{"formula": "K3TaSeTe3", "sg": "R3m, #160", "case": "uniaxial strain ε = +1% along [0001]", "xc": "r2SCAN meta-GGA", "average electron effective mass [m_e]": 0.99}
{"formula": "MnCo2Ge", "sg": "Fm-3m", "xc": "GGA-PBEsol", "formation enthalpy [eV per atom]": -0.28, "experimental value": "formation enthalpy = -127 kJ/mol (give or take 0.031, at 298 K, by direct synthesis calorimetry)"}
{"formula": "RuAl4Ni5", "sg": "P3m1, #156", "xc": "r2SCAN meta-GGA", "mean density of states in a window of roughly ±0.2 eV centred on E_F [states/eV per atom]": 0.779, "spin polarization P close to the Fermi level [%]": -41.35, "largest single-site spin moment (m_max) [μB]": 0.848}
{"formula": "Pb2SeS3", "sg": "Pmc2_1, #26", "xc": "PET-OMat-S (machine-learned potential)", "mean atomic volume [Å³ per atom]": 25.1}
{"formula": "NiOF3", "sg": "C2/m", "case": "-2.4% uniaxial strain along [010]", "xc": "PBEsol+DMFT", "largest long-lived d-shell local moment in the paramagnetic state [μB]": 1.861, "largest instantaneous d-shell magnetic moment [μB]": 1.896}
{"formula": "B11 TiAg", "sg": "P4/nmm", "case": "+1.6% uniaxial strain along [110]", "xc": "EAM (force field)", "mean atomic volume [Å³ per atom]": 17.7, "experimental value": "unstrained TiAg (P4/mmm): volume = 17.17 Å³/atom (diffraction)"}
{"formula": "NbWCo10", "sg": "P312, #149", "case": "P = 3 GPa", "xc": "optPBE-vdW", "theoretical band gap [eV]": 0.00}
{"formula": "Mo2Ta2S5Se3", "sg": "P3m1", "case": "at 3 GPa", "xc": "rev-vdW-DF2", "mean atomic volume [Å³ per atom]": 18.2}
{"formula": "Co6PtGe4", "sg": "P3m1, #156", "xc": "GGA-PBEsol", "magnetic moment [μ_B/atom]": 0.32}
{"formula": "Hf2CrMn", "sg": "Fm-3m, #225", "case": "uniaxial strain ε = -2% along [111]", "xc": "MACE-MPA-0 (machine-learned potential)", "E(ε) − E(0) [meV atom⁻¹]": 2.772, "applied uniaxial stress (σ > 0 for tension) [GPa]": -2.767}
{"formula": "L12 TiNi3", "sg": "Pm-3m", "xc": "MEAM (force field)", "mean atomic volume [Å³ per atom]": 12.0, "experimental value": "TiNi3 (P63/mmc): volume = 11.67 Å³/atom (diffraction)"}
{"formula": "BeHgGe2As4", "sg": "I-42m, #121", "xc": "PET-MAD-S 1.6 (machine-learned potential)", "G_VRH [GPa]": 37.48, "isotropic Young's modulus in the Voigt–Reuss–Hill (VRH) scheme [GPa]": 94.59, "elastic modulus C11 [GPa]": 104.0, "elastic modulus C12 [GPa]": 48.89, "elastic modulus C13 [GPa]": 49.00, "elastic modulus C33 [GPa]": 94.79}